GGA-PBE run on Ga₂Mn₂S₅ in P-3m1 finished: highest magnetic moment on any atom = 4.08 μB, saturation magnetisation μ_0M_s = 0.00 T, lowest energy among non-FM spin configurations, referenced to FM = -92 meV per magnetic atom
GGA-PBE run on Bi₃O₃ClF₂ in Pmn2₁ finished: net spin moment = 0.0 μB per atom
PBE+U run on Co₂O₃ in C2/m finished: cell volume per atom = 10 Å³/atom
r²SCAN run on BeNaH₃ in P2₁ finished: cell volume per atom = 10 Å³/atom
r²SCAN run on Sc5Mg3Pt2Cd2 in F-43m finished: theoretical energy gap = 0.0 eV
r²SCAN run on CoNbTa in Fmmm finished: modulus of rigidity = 73 GPa, Young's modulus = 197 GPa
r2SCAN+rVV10 run on Cs3Ag3F13 in P-1 finished: theoretical energy gap = 0.8 eV
GGA-PBE run on KCsSe in P4/nmm finished: heat of formation = -1.1 eV atom⁻¹
r²SCAN run on Ta₂LaO₅N in P4/mmm finished: volumetric mass density = 7.88 g cm⁻³, E_compound − E_competing phases = 104 meV/atom, cohesive energy E_c = 7.28 eV atom⁻¹
r²SCAN run on TcO(SO4)·H2O in Cc finished: net spin moment = 0.0 μB per atom
r²SCAN run on BeY₂SrO₅ in I4/mcm finished: heat of formation = -3.5 eV atom⁻¹
HSE run on MgLi₄F₆ in C2 finished: cell volume per atom = 9 Å³/atom
r²SCAN run on CdFeO3 in R3 finished: heat of formation = -1.3 eV atom⁻¹
r2SCAN+U run on Mn₃Ni₂F₁₀ in C2/m finished: cell volume per atom = 12 Å³/atom
r2SCAN+rVV10 run on Co(IO3)3 in R3 finished: net spin moment = 0.0 μB per atom
r2SCAN+U run on VO2 in I4/m finished: cell volume per atom = 12 Å³/atom; vs experiment: VO2 (P21/c): volume 9.84 Å³/atom (diffraction)
HSE run on Al₃MgSiN₅ in P1 finished: theoretical energy gap = 5.6 eV
PBEsol+U+V run on MnCoAc₂O₆ in C2/m, element: Co finished: mean linear-response U = 8.49 eV, metal–ligand Hubbard ⟨V⟩ (LR) = 0.89 eV, PBEsol+U+V d-orbital weight at the VBM = 12 %
r²SCAN run on In₂Si₂O₇ in C2/m finished: volumetric mass density = 5.01 g cm⁻³, E_compound − E_competing phases = -21 meV/atom, cohesive energy E_c = 5.60 eV atom⁻¹; vs experiment: density 5112 kg/m³
r2SCAN+rVV10 run on TiRbI₃ in P6₃/mmc finished: highest magnetic moment on any atom = 1.54 μB, saturation magnetisation μ_0M_s = 0.00 T
r²SCAN run on Sm₄Ra₃O₉ in R32 finished: heat of formation = -3.3 eV atom⁻¹
GGA-PBE run on double perovskite ReCoSr₂O₆ finished: highest magnetic moment on any atom = 2.30 μB, saturation magnetisation μ_0M_s = 0.00 T, lowest energy among non-FM spin configurations, referenced to FM = -56 meV per magnetic atom
r2SCAN+U run on MnSe₂O₅ in Pbcn finished: theoretical energy gap = 2.6 eV
GGA-PBE run on K₁₀O₉ in C2/m finished: volumetric mass density = 2.29 g cm⁻³, E_compound − E_competing phases = 5 meV/atom, cohesive energy E_c = 2.98 eV atom⁻¹
r²SCAN run on ZnGdGe in P6₃/mmc finished: heat of formation = -0.7 eV atom⁻¹
r2SCAN+rVV10 run on BiAg₃Cl₆ in R-3 finished: theoretical energy gap = 2.8 eV
GGA-PBEsol run on K4PbO3 in P-1 finished: heat of formation = -1.2 eV atom⁻¹
r²SCAN run on C14 Os₂Yb finished: cell volume per atom = 17 Å³/atom
r2SCAN+rVV10 run on RuP4 in P-1 finished: net spin moment = 0.0 μB per atom
r²SCAN run on PtCoLa₂O₆ in R-3 finished: volumetric mass density = 8.38 g cm⁻³, cohesive energy E_c = 5.90 eV atom⁻¹
GGA-PBE run on CaCO3 in P321 finished: cell volume per atom = 13 Å³/atom; vs experiment: CaCO3 (R-3c): volume 12.27 Å³/atom (diffraction)
r²SCAN run on Mn₂PrBaO₅ in P4/mmm finished: heat of formation = -2.8 eV atom⁻¹